First-principles data

compound; symmetry; system; functional; remark; result; expt.
Al3 Ga1 Te5; R32, rhombohedral; -; r2SCAN+rVV10; -; net magnetization 0.00 μB/atom; -
Ge1 Ru8 Si7; Pm-3m, cubic; -; DFT (PBEsol); -; bulk modulus B 273 GPa; -
La1 N8 O24 Sr15 Ta7 Tc1; P1, triclinic; -; r2SCANh; -; average volume per atom 14.6 Å3/atom; -
CdF2·H2O; C2, monoclinic; -; r2SCAN+rVV10; -; average volume per atom 10.4 Å3/atom; -
Mo25Re3; Amm2; -; r2SCAN meta-GGA; -; average volume per atom 15.6 Å3/atom; -
Cs1 O3 Rb1 Sn2; R-3m, rhombohedral; -; HSE06 hybrid DFT; -; enthalpy of formation -1.40 eV/atom; -
cubic antiperovskite Mg3SbN; -; -; r2SCAN meta-GGA; -; average volume per atom 16.3 Å3/atom; -
Hf15ReC16; Im-3m; -; r2SCAN meta-GGA; -; "calculated density 12.91 g/cc; signed distance to the hull of all other phases (positive above) 47 meV atom⁻¹; energy of cohesion 8.00 eV/atom; density of states at the Fermi level 0.33 per eV per atom"; -
La2Ni2Al; Immm; (011) surface; RPBE; on (011), nearest to Ni; Ea(N2(g) dissociative adsorption, RPBE) 0.04 eV; -
Ge1 Te4 Zn2; I-42m, tetragonal; neutral germanium-site vacancy (V_{Ge}), Ge-rich; r2SCAN+rVV10; -; defect formation energy 1.25 eV; -
Bi1 N12 Ni11 Ti1 Zr35; Pmm2, orthorhombic; (0 0 1) facet, no spin; r2SCAN meta-GGA; -; surface energy γ 1.99 J m⁻²; -
Hf3 Ni1 S6; R3, rhombohedral; -; r2SCAN meta-GGA; -; net magnetization 0.00 μB/atom; -
Bi1 O6 Si2 Tl1; P-1, triclinic; -; r2SCAN meta-GGA; -; "calculated density 5.96 g/cc; energy of cohesion 5.31 eV/atom"; -
Bi1 O6 Rh1 Te1; P-31c, trigonal; (10-12) facet; r2SCAN meta-GGA; -; surface energy γ 0.95 J m⁻²; -
cesium tantalate; P21/c, monoclinic; -; r2SCAN+rVV10; -; net magnetization 0.00 μB/atom; -
PrRhGe2; Cmcm; -; r2SCAN meta-GGA; -; "shear modulus μ 42 GPa; modulus of elasticity in tension 111 GPa"; -
As8 O35 Sr20; P1, triclinic; (1 0 0) facet; r2SCAN meta-GGA; may be polar; surface energy γ 0.81 J m⁻²; -
AgCu4ZnO8; Cm; -; r2SCAN meta-GGA; -; "calculated density 6.25 g/cc; signed distance to the hull of all other phases (positive above) 104 meV atom⁻¹; energy of cohesion 3.67 eV/atom; density of states at the Fermi level 0.09 per eV per atom"; -
As2 Mg1 Zn1; Pca21, orthorhombic; -; HSE06 hybrid DFT; -; calculated Eg 1.05 eV; -
As2 Cs2 Ni1 Ta1; P-4m2, tetragonal; -; r2SCAN+rVV10; -; "shear modulus μ 6 GPa; modulus of elasticity in tension 17 GPa"; -
SiC; P63; -; HSE06 hybrid DFT; -; average volume per atom 10.7 Å3/atom; SiC (24-layer polytype, R3m): volume 10.37 Å³/atom (diffraction)
As2O5; C2/c; -; r2SCAN+rVV10; -; "shear modulus μ 63 GPa; modulus of elasticity in tension 159 GPa"; -
KBiTeO6; P312; -; r2SCAN meta-GGA; -; enthalpy of formation -1.21 eV/atom; -
LiAlCr2V2O8; Cmc21; -; r2SCAN+U; -; bulk modulus B 201 GPa; -